First-principles data

CaZn2P2 in P-3m1 by DFT (PBEsol) → a-axis lattice constant 3.987 Å, lattice parameter c 6.732 Å, density ρ 4.171 g/cm³, average nearest-neighbor distance ⟨d_NN⟩ 2.506 Å, shortest Zn–X distance (X in the first shell) 2.408 Å, longest center-to-vertex distance in the Zn coordination polyhedron 2.503 Å; vs measured: a = 4.038, c = 6.836 Å (trigonal P-3m1 Zintl phase, powder X-ray diffraction refinement)
CdHg5S6 in Pm by DFT (PBE) → a-axis lattice constant 7.321 Å, cell length b 4.232 Å, lattice parameter c 10.36 Å, density ρ 6.766 g/cm³, average nearest-neighbor distance ⟨d_NN⟩ 2.586 Å, conventional-cell β 90.05 degrees
BaSrHfSnO6 in F-43m by DFT (PBEsol) → a-axis lattice constant 8.212 Å, density ρ 7.413 g/cm³, average nearest-neighbor distance ⟨d_NN⟩ 2.222 Å
Tb2FeZn8 in P4/mmm by DFT (PBE) → a-axis lattice constant 4.259 Å, lattice parameter c 11.34 Å
Sm2Fe15In2 in R-3m by DFT (PBE) → a-axis lattice constant 8.726 Å, lattice parameter c 12.56 Å
Fe9Rh3B4 in Pm by DFT (PBE) → a-axis lattice constant 4.467 Å, cell length b 6.863 Å, lattice parameter c 5.454 Å, conventional-cell β 90.10 degrees
PtPd in I41/amd by DFT (PBE) → a-axis lattice constant 3.969 Å, lattice parameter c 7.822 Å, density ρ 16.26 g/cm³, average nearest-neighbor distance ⟨d_NN⟩ 2.786 Å, shortest Pt–X distance (X in the first shell) 2.786 Å, longest center-to-vertex distance in the Pt coordination polyhedron 2.806 Å
CoNiAl2 in Pm by DFT (PBEsol) → a-axis lattice constant 4.310 Å, cell length b 2.766 Å, lattice parameter c 8.094 Å, density ρ 5.925 g/cm³, average nearest-neighbor distance ⟨d_NN⟩ 2.417 Å, conventional-cell β 94.72 degrees